Calculated properties

crystal & symmetry & theory & remark & V/N [A^3/atom] & measured \\
\hline
InGaAl5Sb7 & No. 160 & PET-OMAD-S (machine-learned potential) & - & 29.8 & - \\
Ta2Pd2GeSi & Pmc21 & PBEsol & - & 15.1 & - \\
Cs2ZnCdAs2 & No. 115 & PET-OMat-S (machine-learned potential) & - & 32.2 & - \\
ZrCr3Al2C2 & P3m1 & LDA & - & 11.9 & - \\
wurtzite BeO & No. 186 & Tersoff (force field) & - & 7.4 & volume = 6.90 Å³/atom (diffraction) \\
cubic K2ReCl6 & - & MACE-MPA-0 (machine-learned potential) & not the ground state & 29.1 & volume = 26.64 Å³/atom (diffraction) \\
C4H9NO2Te & P-1 & rVV10 & - & 9.8 & - \\
Hf2Sn3S4Se6 & No. 156 & r2SCAN+D3(BJ) & - & 24.6 & - \\